Computed values

orthorhombic AgInSn (#26) was studied in PET-OMat-S (machine-learned potential), where its G_Hill equals 14.22 GPa, its aggregate Young's modulus Y (VRH) equals 39.12 GPa, its Poisson's ratio from the Hill-averaged bulk and shear moduli equals 0.376, its longitudinal sound velocity vl (polycrystalline) equals 3.025 km/s, its polycrystalline transverse sound velocity equals 1.349 km/s and its ΘD (elastic) equals 156.7 K. CrB4 (Immm) (+1.6% biaxial strain in the (001) plane) was studied in DFT (r2SCAN), where its volume equals 7.6 Å3/atom. Measurements on unstrained CrB4 (Immm) find a volume of 7.45 Å³/atom (diffraction). Within PET-MAD-S 1.6 (machine-learned potential), K2CdZnF6 (Fm-3m) is found to have a lowest optical phonon frequency at Γ (imaginary shown as negative) of -69.58 1/cm. Within MACE-MPA-0 (machine-learned potential), trigonal ZrMn₂O₆ (#162) (5 GPa) (remark: not the ground state) is found to have a lowest optical phonon frequency at Γ (imaginary shown as negative) of 159.0 1/cm. monoclinic lead(II) metavanadate (PbV₂O₆) (#12) was studied in DD-r2SCANH+SOC, where its calculated smallest direct gap equals 3.639 eV. When PbV2O6 (Pnma) is measured, the band gap is 2.6 eV. Within DFT (r2SCAN), Sc4ZrTiIn6 (I4/mmm) is found to have an E_form of -0.49 eV/atom. Within r2SCAN0, tetragonal BiSeO (#139) (uniaxially strained by +1% along [001]) is found to have a calculated smallest direct gap of 2.099 eV. Within DFT (r2SCAN), orthorhombic Li₂PtS₂ (#36) is found to have an electron band mass of 0.64 mₑ. In2B4P3Sb3 (P3m1) was studied in DFT (r2SCAN) (remark: without LO-TO splitting), where its highest Γ-point phonon frequency equals 734 1/cm. triclinic Cu₄Zn₂Si₂Se₅S₃ (#1) was studied in DFT (r2SCAN), where its volume equals 19.9 Å3/atom. Within DFT (PBEsol), orthorhombic Ta₂NbCo₆Cu₃ (#71) is found to have a B0 of 240 GPa. MgHg2Zn2Te5 (I-4m2) was studied in vdW-DF-C09, where its direction-averaged hole mass mh (harmonic mean) equals 0.130 mₑ. Within DFT (LDA), ScC2 (P6/mmm) (on the lattice of ScB2) is found to have a DOS near EF (about ±0.2 eV) of 0.533 states/eV per atom and a mean Fermi speed of 5.600 10⁵ m/s. Within r2SCAN+D3(BJ)-ATM, monoclinic YCuSe₂ (#12) is found to have an electron band mass of 0.91 mₑ. Within QSGW, hexagonal AgF₂H (#194) is found to have a calculated bandgap energy of 6.76 eV. orthorhombic Ba₄P₂S (#64) was studied in HISS+SOC, where its direction-averaged hole mass mh (harmonic mean) equals 0.637 mₑ and its highest Γ-point phonon frequency of the simulation cell equals 296.3 1/cm.